First-principles data

Compound	Symmetry	Case	Theory	Calculated band gap [eV]	measured
rhombohedral Bi2Te3	R-3m	sheet, 2 layers	DFT-HSE06	1.01	Bi2Te3 (R-3m): band gap = 0.1 eV (film, 2 layers, Scanning tunnelling spectroscopy)
Sn₂PbO₃	P2₁/m	two-dimensional crystal, 2-layer stack	r²SCAN+rVV10	1.26	-